Calculated properties

When Nb4VCN4 in P-6m2 is calculated with DFT (r2SCAN), the calculated band gap is 0.0 eV.

When CuSe in Pmmn is calculated with HSE06+D3(BJ), the calculated band gap is 0.0 eV.

When ε-Ti₂N in P4₂/mnm, tetragonal (-1.5% [110] uniaxial strain) is calculated with SCAN, the calculated band gap is 0.0 eV.

When Ba3Al2MoO9 in P-3m1 is calculated with DFT-PBEsol, the calculated band gap is 1.7 eV.

We ran HISS on WNbFe in Imma, orthorhombic and found that its calculated band gap is 0.0 eV.

We ran evGW@r²SCAN on Li₂H₄O₂BrI in Pmm2, orthorhombic and found that its calculated band gap is 7.2 eV.

We ran DD-RSH-CAM on AgCNS in Pnnm, orthorhombic and found that its calculated band gap is 5.0 eV. In the lab, AgCNS (C2/c) shows a band gap of 3.4 eV (powder, nanostructure, diffuse reflectance).

When K₃Hf₂ZrTe₆ in Cm, monoclinic is calculated with DFT (r2SCAN), the calculated band gap is 0.0 eV.

When Sr₂AuSb in Fm-3m, cubic is calculated with rSCAN, the calculated band gap is 0.8 eV.

We ran HISS+SOC on InGaAl₄P₂Bi₄ in Cm, monoclinic and found that its calculated band gap is 0.3 eV.

We ran SCAN0 on RbLiMgSe₂ in I-4m2, tetragonal and found that its calculated band gap is 4.6 eV.

We ran r²SCAN+SOC on AgAl₇ in P4/mmm, tetragonal and found that its calculated band gap is 0.0 eV.

When MgGa2SiN4 in I-42m (at 3 GPa) is calculated with LMBJ, the calculated band gap is 4.2 eV.

We ran DFT-PBEsol on SrYAl₂ in Amm2, orthorhombic and found that its calculated band gap is 0.0 eV.

When Ag2HgGeS2Te2 in Fmm2 is calculated with r²SCAN+SOC, the calculated band gap is 0.0 eV.

We ran AM05 on Fe₂RuZn₃ in P4/mmm, tetragonal and found that its calculated band gap is 0.0 eV.

We ran rSCAN on Be₄SeO₃ in P-43m, cubic and found that its calculated band gap is 2.1 eV.

We ran DFT (r2SCAN) on SnSi7 in Amm2 and found that its calculated band gap is 0.4 eV.

When PdNi₂Sn in P4/mmm, tetragonal is calculated with SCAN+rVV10, the calculated band gap is 0.0 eV.

When CaBi in P6₃/mmc, hexagonal (+1.6% equibiaxial strain in (0001), other strain components zero) is calculated with DFT-PBEsol, the calculated band gap is 0.0 eV.

We ran CAM-B3LYP on Mg₇Se₂Te₅ in R3m, rhombohedral (+1.8% shear deformation between [11-20] and [0001]) (remark: doubtful: the k-mesh, or the interpolation on it, may be too coarse) and found that its calculated band gap is 7.7 eV.

We ran GLLB-SC on Sr3NF3 in P21/m and found that its calculated band gap is 4.5 eV.

We ran PBE0 on ScAgSSe in Cm and found that its calculated band gap is 2.3 eV.

When GaAl3N4 in C2/m is calculated with hybrid DFT (HSE06), the calculated band gap is 4.7 eV. Measurements on Al0.75Ga0.25N (alloy, wurtzite, P63mc) find a band gap of 5.25 eV (film, 300 K, deep-UV photoluminescence).

When Sc₄Ag₄AlIn₃ in Imm2, orthorhombic is calculated with HISS, the calculated band gap is 0.0 eV.

When Al3NPAs in Cm is calculated with HSEsol, the calculated band gap is 0.7 eV.

When MgSn₂ in R32, rhombohedral (same cell size and shape as MgIn₂) is calculated with DFT (r2SCAN), the calculated band gap is 0.0 eV.

When MgTlO₆I in P312, trigonal (at 16 GPa) is calculated with hybrid DFT (HSE06), the calculated band gap is 2.8 eV.

We ran hybrid DFT (HSE06) on Ba₆InGaO₁₀ in I-42m, tetragonal and found that its calculated band gap is 0.0 eV.

When Sr₄SnSi₂GeO₁₂ in P1, triclinic is calculated with HSEsol, the calculated band gap is 4.4 eV.

We ran r²SCAN0 on BeCN2 in I-42d (at 3 GPa) and found that its calculated band gap is 6.8 eV.

When Co₂VSi₂ in I4/mmm, tetragonal is calculated with hybrid DFT (HSE06), the calculated band gap is 0.0 eV.